When neutral hafnium on the zirconium site (Hf<sub>Zr</sub>) (site 1 of 2) in CHfN<sub>3</sub>Zr<sub>3</sub> [Pmmm] (32-atom cell, chemical potentials of the pure elements) is calculated with PBEsol, the E<sub>f</sub> is -0.02 eV. When neutral hafnium on the copper site (Hf<sub>Cu</sub>) in C11b CuHf<sub>2</sub> (Hf-rich case, periodic cell with 27 atoms) is calculated with PBEsol, the E<sub>f</sub> is 1.90 eV. We ran LDA on Al<sub>2</sub>As<sub>5</sub>Ga<sub>2</sub>In [Cm] and found that its electron band mass is 0.05 mₑ. When bulk Ag3Sn (Pmmn) is measured, the band gap is 0 eV (a metal, no gap). When an epsilon-Ag<sub>3</sub>Sn(100) slab (film thickness 7.2 Å) is calculated with AM05, the computed bandgap is 0.00 eV. When ZnSe (F-43m) is measured, the formation enthalpy is -163 kJ/mol (298 K). When 4H-zinc monoselenide is calculated with PET-OMat-S (machine-learned potential), the formation enthalpy is -0.71 eV atom⁻¹. We ran PBE on a neutral missing oxygen atom (v<sub>O</sub>) (site 1 of 3) in ditantalum pentoxide [Cmmm] (Ta-rich case, periodic cell with 28 atoms) (remark: doubtful: it includes the strain energy of another functional's geometry) and found that its E<sub>f</sub> is 1.76 eV. We ran PET-OMAD-S (machine-learned potential) on a nanosheet of Bi<sub>2</sub>Sb<sub>4</sub>Se<sub>3</sub>Te<sub>6</sub> and found that its formation enthalpy is -0.17 eV atom⁻¹. We ran PBE on the (010) surface of WMoGeSi3 [Amm2] (6.9 Å film) and found that its surface energy σ is 2.04 J/m². When a nanosheet of MoS<sub>2</sub>Se<sub>2</sub>W [Cm] (3-layer) is calculated with HSE03 (remark: doubtful), the ionization potential is 5.36 eV. We ran PBE+D3(BJ) on a nanosheet of indium(II) sulfide [R3m] (4-layer) (remark: doubtful) and found that its ionization potential is 5.90 eV. We ran LDA on a (100)-oriented slab of Al<sub>3</sub>CuLa (approx. thickness 8 Å, Co instead of the outermost Cu) and found that its work function is 4.01 eV. Experiment gives BN (R3m) an optical gap of 6.15 eV (film, 1 layer, 4 K, deep-UV reflectance contrast). We ran r2SCAN on a sheet of r-BN [R3m] (2 layers) and found that its computed bandgap is 5.05 eV.